Computed values

With LDA, we obtain for AlB6N6P (Fmm2) a cell volume per atom of 10.1 Å3/atom. With AM05+U, we obtain for CdZn₂Te₃ (P3m1, #156) a cell volume per atom of 29.9 Å3/atom. Calculations on layered hexagonal scandium(III) nitride with MACE-MPA-0 (machine-learned potential) yield a cell volume per atom of 13.4 Å3/atom. Experiment gives ScN (Fm-3m) a volume of 10.94 Å³/atom (diffraction). Calculations on HfZrO4 (P4/nbm) with r²SCAN yield a cell volume per atom of 11.0 Å3/atom. With LDA, we obtain for ordered Cd₀.₅Mg₀.₅S₀.₅Se₀.₅ (P3m1, #156) a cell volume per atom of 24.6 Å3/atom. Calculations on Mg₃Zn₃SSe₅ (P3m1, #156) with PET-OMAD-S (machine-learned potential) yield a cell volume per atom of 23.6 Å3/atom. With r²SCAN+D3(BJ), we obtain for disodium peroxide (NaO) (Immm, #71) (biaxial ε_∥ = -3.6%, (010) plane) a cell volume per atom of 12.2 Å3/atom. As measured, unstrained NaO (P-62m) has a volume of 12.40 Å³/atom (diffraction). With SevenNet-0 (machine-learned potential), we obtain for ordered PbZr₀.₅Ti₀.₅O₃ (Pmm2, #25) a cell volume per atom of 14.5 Å3/atom. With MACE-MPA-0+D3(BJ) (machine-learned potential), we obtain for AlCu2InO4 (P-3m1) a cell volume per atom of 11.9 Å3/atom. With GFN1-xTB (tight binding), we obtain for wolfram (W) (Fm-3m, #225) a cell volume per atom of 16.9 Å3/atom. When W (Im-3m) is measured, the volume is 15.85 Å³/atom (diffraction). With rigid-ion Morse (force field), we obtain for ordered Ba₀.₅Sr₀.₅TiO₃ (Fm-3m, #225) (biaxial ε_∥ = +1.2%, (001) plane) a cell volume per atom of 12.6 Å3/atom. Calculations on SnSi₅ (P3m1, #156) (biaxial ε_∥ = -0.5%, (0001) plane) with GGA-PBE yield a cell volume per atom of 22.6 Å3/atom.